{"formula": "V3Fe", "sg": "Pm-3n", "case": "-2.25% biaxial strain in the (001) plane", "xc": "TM", "DOS within ~0.2 eV of EF [states/eV per atom]": 0.789, "E(ε) − E(0) [meV per atom]": 18.68, "mean in-plane stress σ∥ (positive = tensile) [GPa]": -11.72}
{"formula": "CaMg2Zn3", "sg": "P4/mmm", "xc": "optPBE-vdW", "cell volume per atom [Å³ per atom]": 20.2}
{"formula": "Cu2InGaSe2S2", "sg": "Fmm2", "case": "[010] axis strained by -2.25%, remaining dimensions unchanged", "xc": "SevenNet-0 (machine-learned potential)", "E(ε) − E(0) [meV per atom]": 3.596, "uniaxial tensile stress (negative in compression) [GPa]": -2.354}
{"formula": "orthorhombic tin(II) selenide", "sg": "Pnma", "case": "uniaxial [100] strain of +1.6%", "xc": "r2SCAN+rVV10", "cell volume per atom [Å³ per atom]": 27.5, "experiment": "unstrained SnSe (Fm-3m): volume 27.27 Å³/atom (diffraction)"}
{"formula": "NiAu2", "sg": "I4/mmm", "xc": "AM05", "remark": "doubtful: the average over energy may be far from the value at the Fermi level itself, and can even change the other way", "DOS within ~0.2 eV of EF [states/eV per atom]": 0.887, "average vF [10⁵ m/s]": 3.508}
{"formula": "Cd2Sn2As2BiSb", "sg": "C2", "xc": "DFT-r2SCAN", "ω_max(Γ) of the simulation cell [cm-1]": 201.7, "CdSnAsSb–CdSnAsBi mixing energy (I212121 endmembers as reference) [meV per atom]": 0.638}
{"formula": "rhenium trioxide", "sg": "P4/mmm", "xc": "DFT-r2SCAN", "cell volume per atom [Å³ per atom]": 13.1, "experiment": "ReO3 (Pm-3m): volume 13.02 Å³/atom (diffraction)"}
{"formula": "Ti2RuZn", "sg": "P4/mmm", "xc": "DFT-r2SCAN", "DOS within ~0.4 eV of EF [states/eV per atom]": 0.496}
{"formula": "TiAuIn", "sg": "F-43m", "case": "+2% biaxial strain in the (001) plane", "xc": "DFT-HSE06", "calculated minimum direct band gap [eV]": 0.954}
{"formula": "AgCuCdSiSe4", "sg": "I-4", "xc": "DFT-HSE06", "calculated energy gap [eV]": 1.40}
{"formula": "Ta2Co", "sg": "I4/mcm", "xc": "DFT-r2SCAN", "cell volume per atom [Å³ per atom]": 15.3, "experiment": "volume 15.49 Å³/atom (diffraction)"}
{"formula": "MgCu4Sn", "sg": "F-43m", "xc": "DFT (LDA)", "cell volume per atom [Å³ per atom]": 13.6}
{"formula": "BaSrPdAg", "sg": "Amm2", "case": "-2% biaxial strain in the (001) plane", "xc": "DFT-HSE06", "DOS within ~0.2 eV of EF [states/eV per atom]": 0.453, "average vF [10⁵ m/s]": 5.590, "E(ε) − E(0) [meV per atom]": 4.205, "mean in-plane stress σ∥ (positive = tensile) [GPa]": -1.079}
{"formula": "Sr4GeTe5", "sg": "I4/mmm", "case": "on the lattice of Sr4SnTe5", "xc": "DFT-PBEsol", "remark": "doubtful", "direction-averaged optical dielectric constant": 10.70, "directionally averaged long-wavelength refractive index": 3.272}
{"formula": "VMo2CrO6", "sg": "R3", "case": "under 4 GPa", "xc": "DFT-PBEsol", "remark": "without LO-TO splitting", "highest-frequency Γ mode without LO–TO splitting [cm-1]": 709}
{"formula": "3R-gallium(II) selenide", "case": "uniaxial [1-100] strain of +2%", "xc": "DFT (LDA)", "E(ε) − E(0) [meV per atom]": 2.506, "uniaxial tensile stress (negative in compression) [GPa]": 1.775}